Computed values

At the r2SCAN+U level, Li2MgTi3O8 (space group R-3m) shows a ρ of 3.48 g/cc and an energy relative to competing phases of 29 meV atom⁻¹.

According to DFT (PBE), CuNiS4 (space group P21/c) has a ρ of 4.43 g/cc, an energy relative to competing phases of 44 meV atom⁻¹, a cohesive energy of the solid of 3.60 eV per atom and a N(EF) of 0.53 per eV per atom.

At the G0W0 from r2SCAN, before the exciton level, LiBa2B5O10 (space group P21/m) shows a calculated QP gap Eg (G₀W₀, no e–h interaction) of 7.91 eV.

According to PBE+U, NiSeO4 (nickel(II) selenate) (space group Cmcm) has a maximum local magnetic moment of 1.73 Bohr magnetons, a net magnetization of 0.00 T and an energy change from FM to the most stable non-FM ordering of -11 meV per magnetic atom.

In the lab, Co2MnGe (Fm-3m) shows an ordered moment of 3.6 μB (L21, for Mn) and a saturation magnetisation of 1.259 T (L21). At the DFT (PBE) level, Co2MnGe (space group Fm-3m) shows a maximum local magnetic moment of 2.97 Bohr magnetons, a net magnetization of 1.24 T, an absolute value of the spin polarization at EF of 99 % and an energy change from FM to the most stable non-FM ordering of 136 meV per magnetic atom.

In experiments on LiH3O2 (C2/m), the volume is 7.59 Å³/atom (diffraction). At the r2SCAN+rVV10 level, LiOH·H2O (space group Pmc21) shows a mean atomic volume of 7.4 Å³ per atom.

According to DFT (r2SCAN), BaIn2O2S2 (space group P-3m1) has a mean atomic volume of 25.7 Å³ per atom.

According to r2SCAN+rVV10, Rb2TlAuS2 (space group Cc) has a shear modulus of 4 GPa and a Young's modulus (Y) of 12 GPa.

According to hybrid DFT (HSE06), Cs2PoF6 (space group P31c) has an E_f of -2.59 eV per atom.

At the DFT (r2SCAN) level, Nd2CuO4 (space group Cmce) shows a bulk modulus of 147 GPa.

At the DFT (r2SCAN) level, V4FeZnB4 (space group P4/m) shows a mean atomic volume of 9.6 Å³ per atom.

At the hybrid DFT (HSE06) level, SrSiTeO6 (space group P312) shows a calculated E_gap of 5.58 eV.

According to r2SCAN0, MgHfF6 (space group P4/mmm) has a calculated minimum direct band gap of 8.77 eV, a ρ of 4.16 g/cc and an energy relative to competing phases of 91 meV atom⁻¹.

At the DFT (r2SCAN) level, SrCaF4 (space group P-6) shows a net spin moment of 0.00 μB per atom.

At the r2SCAN+rVV10 level, LiNb(AsO4)2 (space group C2/m) shows an E_f of -1.91 eV per atom.

At the DFT (r2SCAN) level, HfOs3 (space group Pm-3m) shows a ρ of 20.16 g/cc, an energy relative to competing phases of 311 meV atom⁻¹, a cohesive energy of the solid of 7.76 eV per atom and a N(EF) of 1.19 per eV per atom.

According to DFT (r2SCAN), U2Pd2Sn (space group P4/mbm) has a net spin moment of 0.00 μB per atom.

At the hybrid DFT (HSE06) level, Ba3ZnS4 (space group P21/m) shows a calculated E_gap of 2.95 eV.

At the r2SCAN+rVV10 level, Rb4Mn3Cl4F8 (space group I4/mmm) shows an E_f of -2.52 eV per atom.

At the DFT (r2SCAN) level, TlCuMnSe2 (space group I-4m2) shows a mean atomic volume of 22.9 Å³ per atom.

According to DFT (r2SCAN), ZnCo4Fe3O8 (space group R-3m) has a mean atomic volume of 9.6 Å³ per atom.

According to DFT (PBE), Cs2ZrF6 (caesium hexafluorozirconate) (space group P-3m1) has an εp of occupied Cs states of -4.06 eV.

At the r2SCAN+D4 level, PBr2Cl (space group P-1) shows a mean atomic volume of 32.2 Å³ per atom.

According to hybrid DFT (HSE06), HgZnGeS4 (space group I-4) has a mean atomic volume of 23.6 Å³ per atom.

According to DFT (r2SCAN), LaRhAsO (space group P4/nmm) has a calculated E_gap of 0.00 eV.

According to DFT (PBEsol), Zr3AlO (space group Pm-3m) has an E_f of -1.26 eV per atom.

According to DFT (r2SCAN), TiNiGe (space group P63/mmc) has a net spin moment of 0.24 μB per atom.

According to hybrid DFT (HSE06), Sr2HfS4 (space group I4/mmm) has a calculated E_gap of 1.34 eV.

At the DFT (r2SCAN) level, PaZrAs2 (space group R-3m) shows a calculated E_gap of 0.00 eV.

At the r2SCAN+U level, Ag3CoF6 (space group C2/m) shows a mean atomic volume of 15.2 Å³ per atom.

According to DFT (r2SCAN), Ba3Nb2Mo2O12 (space group P4/mmm) has a maximum local magnetic moment of 0.70 Bohr magnetons, a net magnetization of 0.01 T, an absolute value of the spin polarization at EF of 13 % and an energy change from FM to the most stable non-FM ordering of -43 meV per magnetic atom.

At the r2SCAN+rVV10 level, BaRh3P3 (space group Fmmm) shows a net spin moment of 0.00 μB per atom.